Crystal & Space group & experimental value & Theory & Remark & Result \\
\hline
InGaSbAs & R3m, #160 & - & DFT (PBEsol) & - & D(E) averaged from about 0.4 eV below to about 0.4 eV above E_F 0.112 states/eV per atom \\
HfSiO4 & C2 & HfSiO4 (I41/amd): formation enthalpy = -2050 kJ/mol (powder, 298 K, drop solution calorimetry) & MS2 & doubtful: it includes the strain energy of another functional's geometry & formation energy -3.10 eV atom⁻¹ \\